[SCAN] wurtzite gallium(III) nitride: computed widest gap near the Fermi level = 2.437 eV, computed gap between filled and empty levels = 2.437 eV [observed: band gap 3.51 eV (wurtzite, 2 K)]
[PET-MAD-S 1.6 (machine-learned potential)] MgHfB4 [Immm]: volume = 10 Å³/atom
[PBEsol] Zn3MgHg2Cd2Se8 [Cm] (remark: doubtful: it includes the strain energy of another functional's geometry): energy of mixing from CdHgZn2Se4 and CdHgMg2Se4 in the Pmm2 structure = 1.687 meV/atom
[LDA] BaMg2Zn2Si3 [P-4m2]: density of states within about 0.4 eV of the Fermi level = 0.184 states/eV per atom
[PBEsol] Hg2Al3InTe8 [C2]: mean distance from Al to its 4 nearest neighbours = 2.642 Å, mean distance from In to its 4 nearest neighbours = 2.787 Å
[WC] GaAlNP [P3m1], (11-20) surface, 5.3 Å film (remark: doubtful: it includes the strain energy of another functional's geometry): surface energy = 0.9 J/m2
[GFN1-xTB (tight binding)] NbW2MoSe8 [Pmm2], Ga substituting for W (site 2 of 2), 1 in 4: density of states within about 0.4 eV of the Fermi level = 0.493 states/eV per atom
[PBE] Ag3Ta(111) surface [Pm-3m], thickness t = 9.6 Å: computed band gap = 0.0 eV
[LDA] WMo3S3Se5 [P3m1]: computed gap between filled and empty levels = 0.193 eV
[SevenNet-0+D3(BJ) (machine-learned potential)] SnMoS4 [P-6m2], Se substituting for S (next to 3 Mo), 1 in 16: substitution energy = 0.3 eV
[HSE06@PBE] CsPbBr3 [I4/mcm], (100) surface, 8.3 Å film: computed band gap = 3.4 eV
[PBE] monoclinic hafnia(001) surface, thickness t = 7.9 Å: ionization potential = 7.2 eV
[PBE] molybdenum mononitride [I4/mmm]: density of states within about 0.2 eV of the Fermi level = 0.502 states/eV per atom
[PBEsol] Al3GaO6 [R3], substitutional Si on the Al site (site 3 of 3), dopant: Si, 8.33%: lattice constant a = 4.851 Å, lattice constant c = 13.16 Å, mean distance from the doped site to its 6 nearest neighbours = 1.828 Å, change in volume per atom = 1.098 %
[PBE] NbSSe, two-dimensional structure, at an in-plane biaxial strain of +1% (remark: doubtful): density of states within about 0.4 eV of the Fermi level = 0.702 states/eV per atom
[r2SCAN+rVV10] In2AsP [P3m1]: shear modulus (Hill average) = 30.57 GPa, Young's modulus (Hill average) = 79.28 GPa, elastic constant C11 = 109.2 GPa, elastic constant C12 = 48.24 GPa, elastic constant C13 = 35.52 GPa, elastic constant C33 = 128.2 GPa